First-principles data

Task: estimate the rev-vdW-DF2 result for WMoSTe3 [P3m1].
Answer: lattice constant a 3.441 Å, lattice constant c 13.62 Å, density 8.264 g/cm³ and mean distance to the nearest neighbour 2.636 Å

Q: What does r²SCAN give for PbMgSe2 [R-3m] (remark: doubtful: it includes the strain energy of another functional's geometry)?
A: The energy of formation is -1.03 eV per atom.

Q: What does r²SCAN give for Hf2CN [R-3m] ((11-20) plane strained biaxially by +3%, remaining dimensions unchanged)?
A: The density of states within about 0.2 eV of the Fermi level is 0.227 states/eV per atom, the mean Fermi velocity is 8.967 10⁵ m/s, the energy relative to the unstrained cell is 41.31 meV/atom and the mean in-plane stress, positive in tension is 17.40 GPa.

Q: What does DFT-LDA give for KLiCu2Te2 [P-3m1] (remark: doubtful)?
A: The mean electron mass is 0.12 electron masses.

Q: What does rev-vdW-DF2 give for ordered MoS0.25Te1.75 [Pm]?
A: The energy of formation is -0.33 eV per atom.

Task: estimate the GGA-PBEsol result for Al2Pt [Fm-3m] (on the lattice of Al2Cu).
Answer: bulk modulus 198 GPa

Q: What does DFT-LDA give for BaSrTi2O6 [R3m]?
A: The lowest optical phonon at the zone centre (negative if imaginary) is 78.97 cm⁻¹.

Q: What does GGA-PBE give for t-ZrO2 (uniaxial [110] strain of +1%, laterally clamped) (remark: without LO-TO splitting)?
A: The top optical phonon is 609 cm⁻¹.
In experiments on unstrained ZrO2 (tetragonal, P42/nmc), the highest zone-centre phonon is 648 cm⁻¹ (powder, Raman spectroscopy).

Task: estimate the GGA-PBE result for SnGeSi2O8 [Pm].
Answer: hole mass (harmonic mean over directions) 1.457 m_e

Task: estimate the GGA-PBE result for NiF2 [P4_2/mnm] (cell parameters taken from MnF2).
Answer: largest spin moment on one atom 1.721 μB
Measurements on unstrained NiF2 (tetragonal, P42/mnm) find an ordered moment of 2 μB (for Ni, 23 K).

Q: What does GGA-PBE give for LuY2Ni3Sb3 [P3m1] (+2% uniaxial strain along [11-20])?
A: The volume is 21.4 Å³ per atom.

Task: estimate the r²SCAN result for Ge3ZrSn2O9 [P-3m1].
Answer: energy of formation -1.52 eV per atom

Task: estimate the GGA-PBE result for InLiO [P4/mmm] ((110) plane strained biaxially by +1.6%, remaining dimensions unchanged).
Answer: density of states within about 0.2 eV of the Fermi level 0.146 states/eV per atom

Task: estimate the GGA-PBE result for LiCuB2Si2 [P-3m1].
Answer: computed band gap 0.00 eV

Task: estimate the GGA-PBEsol result for CuRuSeTe [R3m].
Answer: density of states within about 0.2 eV of the Fermi level 0.494 states/eV per atom and mean Fermi velocity 4.184 10⁵ m/s

Task: estimate the GGA-PBE result for Fe3Co5 [Pmm2] (uniaxially strained by +0.75% along [001]).
Answer: lattice constant a 2.814 Å, lattice constant b 4.012 Å, lattice constant c 8.094 Å, density 8.399 g/cm³, mean distance to the nearest neighbour 2.432 Å and shortest distance from Fe to its first shell of neighbours 2.411 Å

Task: estimate the GGA-PBEsol result for Sb [Cmmm].
Answer: density of states within about 0.4 eV of the Fermi level 0.524 states/eV per atom and energy relative to the I41/amd structure -69.53 meV/atom

Task: estimate the GGA-PBE result for Na4AlVO6 [F222].
Answer: volume 10.6 Å³ per atom

Q: What does PBE+D3(BJ) give for Li2AgAl3O6 [C2/m] ((001) plane strained biaxially by -2.4%, remaining dimensions unchanged) (remark: doubtful)?
A: The hole mass (harmonic mean over directions) is 4.618 m_e.

Task: estimate the GGA-PBE result for Pb2ZrTiO6 [R3m].
Answer: energy of formation -2.42 eV per atom

Task: estimate the GGA-PBEsol result for a sheet of PtS2.
Answer: electron affinity 4.60 eV

Q: What does GGA-PBEsol give for BaNiSe2 [R-3m]?
A: The largest spin moment on one atom is 1.111 μB.

Task: estimate the GGA-PBE result for cubic BaZrO3 [Pm-3m] (started as P4mm) (remark: doubtful: it includes the strain energy of another functional's geometry).
Answer: energy relative to the Pm-3m structure -0.03 meV/atom

Q: What does SevenNet-l3i5+D3(BJ) (machine-learned potential) give for BiSbO4 [Cmmm] (at 12 GPa)?
A: The volume is 13.4 Å³ per atom.
Experiment gives BiSbO4 (C2/c) at ambient pressure a volume of 12.86 Å³/atom (293 K, diffraction).

Q: What does GGA-PBE give for Sr2HfZrO6 [P4/mmm] (remark: doubtful: it includes the strain energy of another functional's geometry)?
A: The energy of formation is -3.34 eV per atom.

Task: estimate the MACE-MPA-0 (machine-learned potential) result for Fe3N [P6322] (+1% biaxial strain in the (11-20) plane).
Answer: volume 10.4 Å³ per atom
When unstrained Fe3N (P6322) is measured, the volume is 10.58 Å³/atom (diffraction).

Task: estimate the PET-OMAD-S (machine-learned potential) result for wurtzite ZnSe.
Answer: elastic constant C44 24.68 GPa

Q: What does GGA-PBE give for MgCo2Sn2S2 [C2/m] (-3% biaxial strain in the (001) plane)?
A: The longest distance from Sn to its first shell of neighbours is 3.109 Å and the strain normal to the (001) plane is 3.007 %.

Q: What does GGA-PBEsol give for ordered Al0.5In0.5As [P3m1]?
A: The lattice constant a is 4.026 Å, the lattice constant c is 20.14 Å, the density is 5.140 g/cm³ and the mean distance to the nearest neighbour is 2.531 Å.

Task: estimate the GGA-PBEsol result for NaI [Fm-3m] (+2.4% biaxial strain in the (110) plane, other dimensions held).
Answer: lowest optical phonon at the zone centre (negative if imaginary) 95.74 cm⁻¹, mean electronic relative permittivity 3.402 and long-wavelength refractive index (mean over directions) 1.844
In the lab, unstrained NaI (Fm-3m) shows an electronic permittivity of 2.9 (from n squared). In the lab, unstrained NaI (NaCl type, Fm-3m) shows a refractive index of 1.775 (at 589 nm, 291 K).

Q: What does GGA-PBEsol give for Cd2ZnTe3 [I-4m2] (at 3 GPa)?
A: The volume is 30.2 Å³ per atom.

Task: estimate the HSE result for Sn3Se2 [P2_1/m] (cell parameters taken from Sn3Te2) (remark: doubtful: the step to a band edge, which was taken from another method's bands, may not hold here).
Answer: computed band gap 0.37 eV